DFT results

alpha-PbO2-type tin dioxide, under +5.4% shear between [010] and [100] by GGA-PBEsol (remark: without LO-TO splitting) -> highest phonon wavenumber at q = 0 (without LO–TO splitting) 723 cm-1; vs observed: unstrained SnO2 (rutile, P42/mnm): highest zone-centre phonon 782 cm⁻¹ (single crystal, B2g)
orthorhombic TiRu$_{2}$RhAl$_{2}$ [Cmmm] by PET-OMat-S (machine-learned potential) (remark: without LO-TO splitting) -> highest phonon wavenumber at q = 0 (without LO–TO splitting) 335 cm-1
Co2NiAl [P4/mmm] by GGA-PBEsol (remark: without LO-TO splitting) -> highest phonon wavenumber at q = 0 (without LO–TO splitting) 357 cm-1
WTi2Pt [P4/mmm] by PET-OMAD-S (machine-learned potential) (remark: without LO-TO splitting) -> highest phonon wavenumber at q = 0 (without LO–TO splitting) 266 cm-1
tetragonal Hf$_{2}$TiNbN [P4/mmm] by HSE (remark: without LO-TO splitting) -> highest phonon wavenumber at q = 0 (without LO–TO splitting) 569 cm-1
CaCl2-type GeO2 [Pnnm], at 4.5 GPa by MACE-MPA-0 (machine-learned potential) (remark: without LO-TO splitting) -> highest phonon wavenumber at q = 0 (without LO–TO splitting) 799 cm-1; vs observed: GeO2 (rutile, P42/mnm) at ambient pressure: highest zone-centre phonon 870 cm⁻¹ (B2g Raman)
HfSe2 [Pnma] by r²SCAN (remark: without LO-TO splitting) -> highest phonon wavenumber at q = 0 (without LO–TO splitting) 220 cm-1
hexagonal cesium dibromoiodide [P6$_{3}$/mmc] by rev-vdW-DF2 (remark: without LO-TO splitting) -> highest phonon wavenumber at q = 0 (without LO–TO splitting) 198 cm-1
orthorhombic ordered Sn$_{0.2}$Ge$_{0.4}$Si$_{0.4}$ [Imm2] by r²SCAN (remark: without LO-TO splitting) -> highest phonon wavenumber at q = 0 (without LO–TO splitting) 452 cm-1
cubic Na$_{2}$Rh [Fm$\bar{3}$m] by GGA-PBEsol (remark: without LO-TO splitting) -> highest phonon wavenumber at q = 0 (without LO–TO splitting) 169 cm-1
trigonal Pd$_{2}$In$_{3}$ [P$\bar{3}$m1], under uniaxial strain of -2% in the [11$\bar{2}$0] direction by HSE (remark: doubtful: differences from other cells or methods may come from unequal k-meshes, smearings or other settings; without LO-TO splitting) -> highest phonon wavenumber at q = 0 (without LO–TO splitting) 184 cm-1
cubic TaV$_{2}$Ru [F$\bar{4}$3m] by PET-OMat-S (machine-learned potential) (remark: without LO-TO splitting) -> highest phonon wavenumber at q = 0 (without LO–TO splitting) 268 cm-1
hexagonal NiSn [P6/mmm] by MACE-MPA-0 (machine-learned potential) (remark: without LO-TO splitting) -> highest phonon wavenumber at q = 0 (without LO–TO splitting) 237 cm-1
rhombohedral Sc$_{2}$IrNi$_{3}$ [R$\bar{3}$m] by SevenNet-0 (machine-learned potential) (remark: without LO-TO splitting) -> highest phonon wavenumber at q = 0 (without LO–TO splitting) 307 cm-1
Pd2Tl3 [P-3m1], -2.4% biaxial strain in the (10-10) plane by HSE (remark: without LO-TO splitting) -> highest phonon wavenumber at q = 0 (without LO–TO splitting) 170 cm-1
rhombohedral PdCaF$_{6}$ [R$\bar{3}$] by r²SCAN (remark: without LO-TO splitting) -> highest phonon wavenumber at q = 0 (without LO–TO splitting) 593 cm-1
orthorhombic V$_{5}$Ru [Cmmm], biaxial ε$_{∥}$ = -0.75%, (100) plane by GGA-PBEsol (remark: without LO-TO splitting) -> highest phonon wavenumber at q = 0 (without LO–TO splitting) 314 cm-1
orthorhombic Ca$_{2}$RuIrGaSi [Pmm2], under +4.5% shear between [010] and [100] by PET-MAD-S 1.6 (machine-learned potential) (remark: without LO-TO splitting) -> highest phonon wavenumber at q = 0 (without LO–TO splitting) 364 cm-1
Mg2Cd4SeTe5 [P3m1] by GGA-PBEsol (remark: without LO-TO splitting) -> highest phonon wavenumber at q = 0 (without LO–TO splitting) 297 cm-1
monoclinic ordered SrLuCuSe$_{1.5}$S$_{1.5}$ [Cm], under uniaxial strain of -1.5% in the [010] direction by r²SCAN (remark: without LO-TO splitting) -> highest phonon wavenumber at q = 0 (without LO–TO splitting) 288 cm-1
tetragonal NbW [P4/nmm] by PET-OMAD-S (machine-learned potential) (remark: without LO-TO splitting) -> highest phonon wavenumber at q = 0 (without LO–TO splitting) 243 cm-1
hexagonal KInO$_{2}$ [P6$_{3}$/mmc], biaxially strained by +2% in the (11$\bar{2}$0) plane, cell otherwise fixed by r²SCAN+D4 (remark: without LO-TO splitting) -> highest phonon wavenumber at q = 0 (without LO–TO splitting) 500 cm-1
Y4Hf3ZrP4 [C2/m] by GGA-PBEsol (remark: without LO-TO splitting) -> highest phonon wavenumber at q = 0 (without LO–TO splitting) 283 cm-1
hexagonal TlAlO$_{2}$ [P6$_{3}$/mmc] by vdW-DF2 (remark: without LO-TO splitting) -> highest phonon wavenumber at q = 0 (without LO–TO splitting) 561 cm-1
BaSrAsI [R3m], +0.8% biaxial strain in the (11-20) plane by MACE-MPA-0 (machine-learned potential) (remark: without LO-TO splitting) -> highest phonon wavenumber at q = 0 (without LO–TO splitting) 136 cm-1
tetragonal CoPb$_{2}$ [I4/mcm] by SevenNet-0 (machine-learned potential) (remark: without LO-TO splitting) -> highest phonon wavenumber at q = 0 (without LO–TO splitting) 144 cm-1
hexagonal YCuP [P$\bar{6}$2m] by GGA-PBEsol (remark: without LO-TO splitting) -> highest phonon wavenumber at q = 0 (without LO–TO splitting) 346 cm-1
trigonal Al$_{3}$PSb$_{2}$ [P3m1] by GGA-PBEsol (remark: without LO-TO splitting) -> highest phonon wavenumber at q = 0 (without LO–TO splitting) 427 cm-1
tetragonal ordered In$_{0.4}$Ga$_{0.4}$Al$_{0.2}$As [I$\bar{4}$m2], at the lattice parameters of In$_{2}$Ga$_{2}$AlSb$_{5}$ by GGA-PBEsol (remark: without LO-TO splitting) -> highest phonon wavenumber at q = 0 (without LO–TO splitting) 284 cm-1
hexagonal zirconium disulfide [P6$_{3}$mc] by r²SCAN+rVV10 (remark: without LO-TO splitting) -> highest phonon wavenumber at q = 0 (without LO–TO splitting) 352 cm-1; vs observed: ZrS2 (P-3m1): highest zone-centre phonon 335 cm⁻¹ (Raman at room temperature)
monoclinic Pb$_{2}$Sn$_{2}$HgS$_{5}$ [Cm], biaxial ε$_{∥}$ = +1.5%, (010) plane by MACE-MPA-0 (machine-learned potential) (remark: without LO-TO splitting) -> highest phonon wavenumber at q = 0 (without LO–TO splitting) 335 cm-1
tetragonal SnHg$_{4}$Se$_{5}$ [I$\bar{4}$] by r²SCAN (remark: without LO-TO splitting) -> highest phonon wavenumber at q = 0 (without LO–TO splitting) 165 cm-1